formula; symmetry; method; remark; calculated E_gap [eV]; measured
Ca2Sb2O7; Imma; HSE06; -; 3.75; band gap = 4.5 eV (orthorhombic, powder, UV-vis diffuse reflectance)
inverse spinel zinc orthostannate; Imma; DD-r2SCANH with spin-orbit coupling; -; 3.87; -
LiAsTeO6; P-31c; HSE06; -; 4.70; -
tetracalcium trialuminate; I-43m; r2SCAN; -; 4.51; -
K3CoBr5; Pnma; r2SCAN+U+rVV10; -; 3.16; -
MnPd5H4; Cmmm; HSE06; -; 0.00; -
Cs2Sr3Br8; C2/m; GW (G₀W₀@r2SCAN); -; 7.45; -
LaV3O9; P21/m; DD-RSH-CAM with spin-orbit coupling; -; 5.66; -
monoclinic gallium telluride; -; HSE06; -; 1.68; band gap = 1.69 eV (298 K)
strontium thioaluminate; Fddd; HSE06; -; 4.81; -
Nd2Ti3O8Br2; Pbcn; r2SCAN+rVV10; 4f levels left out; 2.95; -
NaBeAsO4; R3; r2SCAN; -; 4.95; -
Ba3PbCl4F4; P4mm; GW (G₀W₀@HSE06); -; 7.94; -
Ga2VSe4; P-3m1; r2SCAN+rVV10; -; 0.29; -
NdOsBr; P-3m1; HSE06; 4f levels left out; 0.00; -
GeSiO4; P3121; G0W0 with spin-orbit coupling; -; 8.18; -
In2SnTe; I-42d; QSGW; -; 0.31; -
α-cristobalite silica; -; r2SCAN; -; 6.34; SiO2 (amorphous, fused silica): band gap = 8.9 eV
pyrochlore yttrium hafnate; -; HSE06 with spin-orbit coupling; -; 4.74; -
Ni4(PO4)3; I-42d; r2SCAN+U+rVV10; -; 0.00; -
ferrous metasilicate; C2/c; HSE06; -; 3.26; -
LiTb3Al2; P-3m1; r2SCAN; 4f levels left out; 0.00; -
BiIrO4; C2/c; r2SCAN; -; 0.00; -
Pb3Zn3V2TeO14; P321; HSE06; -; 4.31; band gap = 3.68 eV (trigonal)
PbSb2O6-type SrSb2O6; P-31m; HSE06; -; 4.83; band gap = 5.0 eV (powder, optical)
Hf3SiO8; P-43m; HSE06; -; 6.03; -
Li2SnTe3; Cc; HSE06; -; 1.57; -
cesium antimony bromide; P-3m1; r2SCAN+rVV10; -; 2.01; optical gap = 2.31 eV (layered vacancy-ordered perovskite, powder, UV-vis reflectance)
RbAgHfTe3; P21/m; HSE06 with spin-orbit coupling; -; 0.58; -
β-Li3TaO4; C2/c; r2SCAN; -; 5.15; smallest direct gap = 4.85 eV (diffuse reflectance)
Ca4HgO5; C2/m; HSE06; -; 2.92; -
Ca2NBr; R-3m; HSE06; -; 3.55; -